First-principles data

When tetragonal ZrTiN2 (No. 123) (1/1 superlattice) is calculated with MACE-MPA-0 (machine-learned potential), the volume is 11.1 A^3/atom.
When Al3InP4 (P-43m) is calculated with DFT-PBE, the volume is 22.1 A^3/atom.
When LiAu5 (F-43m) is calculated with PET-OMat-S (machine-learned potential), the volume is 19.4 A^3/atom.
We ran DFT-PBEsol on cubic TaAl (No. 221) and found that its volume is 16.3 A^3/atom.
Measurements on C (Fd-3m) at ambient pressure find a volume of 5.67 Å³/atom (diffraction). We ran DFT (LDA) on rhombohedral carbon (No. 166) (4 GPa) and found that its volume is 8.2 A^3/atom.
Experiment gives InN (P63mc) a volume of 15.39 Å³/atom (diffraction). We ran DFT-PBEsol on cubic indium(III) nitride and found that its volume is 15.5 A^3/atom.
As measured, SnSb (Fm-3m) has a volume of 28.79 Å³/atom (diffraction). We ran DFT-PBEsol on NaCl-type tin antimonide and found that its volume is 28.2 A^3/atom.
We ran PET-OMAD-S (machine-learned potential) on LuHgSn (F-43m) and found that its volume is 26.0 A^3/atom.
Measurements on unstrained LaAuGe (P63mc) find a volume of 23.45 Å³/atom (diffraction). We ran r²SCAN+SOC on hexagonal LaAuGe (No. 186) (+1.5% (0001) biaxial strain) and found that its volume is 24.1 A^3/atom.
Measurements on Ti (P63/mmc) find a volume of 17.64 Å³/atom (diffraction). We ran MEAM (force field) on Ti (P6/mmm) and found that its volume is 17.7 A^3/atom.
Experiment gives unstrained SiC (P63mc) a volume of 10.34 Å³/atom (diffraction). We ran DFT-PBEsol on wurtzite silicon carbide ([0001] axis strained uniaxially by +1.2%) and found that its volume is 10.5 A^3/atom.
In experiments on unstrained ZnO (P63mc), the volume is 11.90 Å³/atom (298 K, diffraction). We ran DFT-PBEsol on ZnO (F-43m) (+1% biaxial strain in the (111) plane) and found that its volume is 11.9 A^3/atom.
As measured, LiCu2Si (Fm-3m) has a volume of 12.04 Å³/atom (diffraction). When LiCu2Si (Fm-3m) is calculated with DFT (LDA), the volume is 11.0 A^3/atom.
In the lab, FeSe2 (Pnnm) at ambient pressure shows a volume of 16.48 Å³/atom (50 K, diffraction). When marcasite-type iron diselenide (No. 58) (6 GPa) is calculated with DFT-r2SCAN, the volume is 15.8 A^3/atom.
We ran EAM (force field) on tetragonal WMo2 (No. 139) and found that its volume is 15.8 A^3/atom.
In the lab, HgTe (F-43m) at ambient pressure shows a volume of 34.01 Å³/atom (diffraction). When coloradoite (mercuric telluride) (4 GPa) is calculated with DFT-r2SCAN, the volume is 32.8 A^3/atom.
Experimentally, CuAl (C2/m) has a volume of 14.03 Å³/atom (diffraction). When hexagonal CuAl (No. 187) is calculated with DFT-r2SCAN, the volume is 13.3 A^3/atom.
In experiments on ScAg (Pm-3m), the volume is 19.86 Å³/atom (diffraction). When B2 ScAg (Pm-3m) is calculated with DFT-r2SCAN, the volume is 19.9 A^3/atom.
When GeSi3 (P3m1) is calculated with WC, the volume is 20.7 A^3/atom.
When WMoCSi (P3m1) is calculated with DFT-PBE, the volume is 12.6 A^3/atom.
When antiperovskite Sc3InC is calculated with vdW-DF2, the volume is 19.8 A^3/atom.
When Al2PSb (P-4m2) (at 2 GPa) is calculated with SCAN, the volume is 23.8 A^3/atom.
As measured, unstrained RuAl (Pm-3m) has a volume of 13.39 Å³/atom (diffraction). When CsCl-type ruthenium aluminide (-1% (001) biaxial strain) is calculated with DFT-PBEsol, the volume is 13.0 A^3/atom.
We ran DFT-r2SCAN on Nb2AlC MAX phase (P63/mmc) (+3.6% uniaxial strain along [0001]) and found that its volume is 14.8 A^3/atom.